First-principles data

crystal  space group  case  functional  remark  calculated band gap [eV]  experiment
CaRhH6  R-3m  -  GGA-PBEsol  -  0.00  -
AlB4NP4  R3m  at 20 gigapascals  GFN1-xTB (tight binding)  -  0.00  -
NaTbO2  R-3m  -  HSE  -  4.54  -
C8H10N2O6  P1  under uniaxial strain of -2.4% in the [100] direction  rVV10  doubtful: the cell isn't fully relaxed  2.70  -
Ge3O4  Pbam  [100], [010] shear strain component = +1.12%  N12  -  1.74  -
K3BiAs6Se12  P-3  under uniaxial strain of +1% in the [1-100] direction  r²SCAN  -  1.73  -
La2TaNbO8  Pnc2  at 12 GPa  vdW-DF-C09  -  4.20  -
Pt2Al3  P-3m1  under uniaxial strain of -2% in the [11-20] direction  EV93  -  0.00  -
SnC (tin carbide)  P63mc  under uniaxial strain of -1.6% in the [11-20] direction  HSE06@PBE  -  1.56  -
Y3AlO6  Cmc21  at 9 gigapascals  r²SCAN  -  5.23  -
C14H10N4O4  P-1  under uniaxial strain of -2.4% in the [100] direction  r2SCAN0  -  5.15  -
ε-indium sulfide  -  [11-20], [1-100] shear strain component = +5.4%  HSE  -  1.44  unstrained In2S3 (beta, tetragonal, I41/amd): band gap = 2.0 eV (single crystal, optical absorption)
V2CrFe  Fm-3m  cell parameters taken from V2MoFe  r2SCAN+SOC  -  0.00  -
Nb5In3  Cmmm  -  rVV10  -  0.00  -
CH4N2Te  Pnma  -  HSE06+D3  -  3.68  -
V2SnPt2Se10  Cm  -  HSE06+D3(BJ)  -  0.00  -